Computed values

Within PET-OMat-S (machine-learned potential), hexagonal Cd2AsI (P-6m2) is found to have an atomic volume of 28.3 Å³/atom. cubic In4SbAs3 (P-43m) was studied in PBEsol (remark: doubtful; without LO-TO splitting), where its highest optical phonon frequency at Γ equals 204 1/cm. orthorhombic HgMg3S2Se2 (Pmm2) was studied in PET-MAD-S 1.6+D3(BJ) (machine-learned potential), where its G_Hill equals 17.64 GPa, its aggregate Young's modulus Y (VRH) equals 47.67 GPa, its VRH Poisson's ratio equals 0.351, its vL (polycrystal) equals 4.314 km/s, its polycrystalline transverse sound velocity equals 2.066 km/s and its Debye temperature from elastic constants equals 236.9 K. tetragonal NdMn2Si2 (I4/mmm) (uniaxial strain ∥ [001]: +1%) was studied in PET-OMat-S (machine-learned potential), where its E_strain equals 0.698 meV/atom and its uniaxial normal stress (compression negative) equals 1.294 GPa. trigonal KAgBr2 (P-3m1) was studied in PBEsol, where its atomic volume equals 28.0 Å³/atom. tetragonal MgZnO2 (P-4m2) was studied in PBEsol, where its atomic volume equals 11.8 Å³/atom. Experimentally, unstrained KNbO3 (R3m) has a highest zone-centre phonon of 600 cm⁻¹ (A1(TO) frequency). Within PBE, rhombohedral KNbO3 (R3m) (+1% strain along the [11-20] axis, no transverse cell relaxation) (remark: without LO-TO splitting) is found to have a highest optical phonon frequency at Γ of 588 1/cm. monoclinic HfMoO4 (Pc) was studied in MS2, where its theoretical E_gap equals 0.00 eV. Experimentally, SrSi (Cmcm) has a volume of 27.64 Å³/atom (diffraction). CrB-type SrSi (Cmcm) was studied in r2SCAN, where its atomic volume equals 27.7 Å³/atom. As measured, Fe (Fm-3m) has a = 3.577 Å (nanostructure). As measured, Fe (Im-3m) has a density of 7897 kg/m³ (293 K, pure). Within PBEsol, cubic Fe (Fm-3m) (remark: doubtful) is found to have a mass per unit volume of 9.418 g cm⁻³, a mean nearest-neighbour distance of 2.406 Å, a cell parameter a of 3.402 Å and an average Fe-site bond length (12 nearest neighbors) of 2.406 Å. monoclinic Mg3CdZn2O6 (Cm) (+2% (001) biaxial strain, out-of-plane dimension fixed) was studied in SevenNet-0 (machine-learned potential), where its E_strain equals 7.739 meV/atom and its average in-plane stress (tensile positive) equals 4.603 GPa. monoclinic TiVO4 (P2_1/m) ((100) in-plane biaxial strain of -1.5%) was studied in PBE, where its theoretical E_gap equals 0.28 eV. Within PBE, cubic Ta3Ag (Pm-3n) is found to have a DOS within ~0.2 eV of EF of 1.448 states/eV per atom. Within LDA, Fe3Co2Pd2 (R3m) (-1.2% uniaxial strain along [0001]) is found to have a DOS within ~0.2 eV of EF of 1.463 states/eV per atom, a spin polarization near the Fermi level of -20.78 %, a highest spin magnetic moment among all atomic sites of 2.478 μ_B, an E_strain of 1.669 meV/atom and a uniaxial normal stress (compression negative) of -3.716 GPa. rhombohedral GaAlP2 (R3m) ((0001) in-plane biaxial strain of -3%) was studied in PBEsol, where its E_strain equals 21.32 meV/atom and its average in-plane stress (tensile positive) equals -5.726 GPa. Within PBE, tetragonal Nb5Co4P4 (I4/m) is found to have an E_form of -0.83 eV per atom. Within HSE06@PBE, rhombohedral Ag6BiSbSe6 (R3) (applied [11-20]–[1-100] shear of +1.5%) is found to have a theoretical min. direct gap of 1.937 eV. Within r2SCAN+rVV10, orthorhombic IrCo2Ni (Pmm2) is found to have a DOS within ~0.2 eV of EF of 0.819 states/eV per atom, an average Fermi velocity of 3.164 10⁵ m/s, a spin polarization near the Fermi level of -36.05 % and a highest spin magnetic moment among all atomic sites of 2.033 μ_B. When VN (Fm-3m) is measured, the bulk modulus is 267.7 GPa (film, from elastic constants measured by line-focus acoustic microscopy). Within PBEsol, rock-salt VN (Fm-3m) (in the TiN lattice) (remark: doubtful: the cell's symmetry or starting geometry may have kept it from a lower structure) is found to have a bulk modulus of 224 GPa. Within MACE-MPA-0 (machine-learned potential), MnGe3S2Se2 (Imm2) (+3% biaxial strain in the (001) plane) is found to have an E_strain of 17.23 meV/atom and an average in-plane stress (tensile positive) of 4.164 GPa. hexagonal Zr2TaC (P6_3/mmc) was studied in SevenNet-0 (machine-learned potential), where its E_form equals -0.34 eV per atom. Within vdW-DF-C09, Mg3ZnO4 (C2/m) (-2.4% biaxial strain in the (001) plane) (remark: doubtful) is found to have a hole effective mass (harmonic mean over directions) of 1.465 m₀. Within PBE, ScTaO4 (P-4m2) is found to have a theoretical E_gap of 2.63 eV. Within LDA, PdPtCo2O4 (C2/m) (+2% biaxial strain in the (010) plane) is found to have an atomic volume of 10.0 Å³/atom. hexagonal In2GaAlSe6 (P-6m2) was studied in PBEsol, where its softest optical mode frequency at q = 0 (negative if unstable) equals -121.7 1/cm. monoclinic TiSiN2O (Cc) (uniaxial strain ∥ [001]: +1%) was studied in HSEsol, where its theoretical E_gap equals 3.75 eV. Within r2SCAN, C14 ScOs2 (uniaxial strain ∥ [1-100]: +0.5%) is found to have a mass per unit volume of 14.21 g cm⁻³, a mean nearest-neighbour distance of 2.690 Å, a shortest Os–neighbor distance in the first coordination shell of 2.482 Å, a maximum first-shell Os–neighbour separation r_max of 3.079 Å and a ⟨ε⊥⟩ of -0.193 %. Within Stillinger-Weber (force field), trigonal Zn8S3Se3Te2 (P3m1) (remark: without LO-TO splitting) is found to have a highest optical phonon frequency at Γ of 427 1/cm. tetragonal Ge2CO2 (I-4m2) was studied in LDA, where its electron band mass equals 0.27 m₀. Within HSE06@PBE, monoclinic Sn3GeSi2N8 (Pm) is found to have a theoretical E_gap of 2.44 eV. A 2D form of Al2NCl was studied in PBEsol, where its theoretical min. direct gap equals 2.568 eV. A 2D form of Hf4Se3S5 (in-plane εxx = εyy = -2.4%) was studied in PBEsol, where its ionisation energy equals 5.60 eV.